Simulation summary

Within r2SCAN, trigonal Er2Pd3In in P-3m1 is found to have a bulk modulus of 111 GPa.
orthorhombic HgGaSbTe in Pmn21 was studied in r2SCAN+rVV10, where its bulk modulus equals 45 GPa.
orthorhombic Ca4PtCu3 in Pmm2 was studied in r2SCAN, where its bulk modulus equals 46 GPa.
cubic Zr3GeTe3 in I4132 was studied in r2SCAN+rVV10, where its bulk modulus equals 69 GPa.
monoclinic ordered Hf0.5Ti0.5Se2 in P2/m was studied in r2SCAN+rVV10, where its bulk modulus equals 36 GPa.
Within PBEsol, hexagonal Ta5N6 in P63/mcm is found to have a bulk modulus of 313 GPa. In the lab, it shows a bulk modulus of 287 GPa (powder, synchrotron XRD in a diamond anvil cell to 41 GPa).
Within r2SCAN, In2HfO5 in Pnma is found to have a bulk modulus of 161 GPa.
Within r2SCAN+rVV10, rhombohedral Bi8Te3 in R-3m is found to have a bulk modulus of 35 GPa.
Within r2SCAN, Mg2CdO3 in P-3m1 is found to have a bulk modulus of 158 GPa.
FeCo4Ni8 in I4/m was studied in r2SCAN, where its bulk modulus equals 218 GPa.
NP-LaPdSn was studied in r2SCAN+rVV10, where its bulk modulus equals 85 GPa.
orthorhombic Ni5IrGa2 in Pbam was studied in r2SCAN, where its bulk modulus equals 213 GPa.